DFT results

Compound & Symmetry & System & experimental value & Theory & Calculated band gap [eV] \\
\hline
tetragonal perovskite SRO & I4/mcm & -0.5% isotropic strain within the (110) plane & unstrained SrRuO3 (Pnma): band gap 0 eV (a metal, no gap) & LDA & 0.00 \\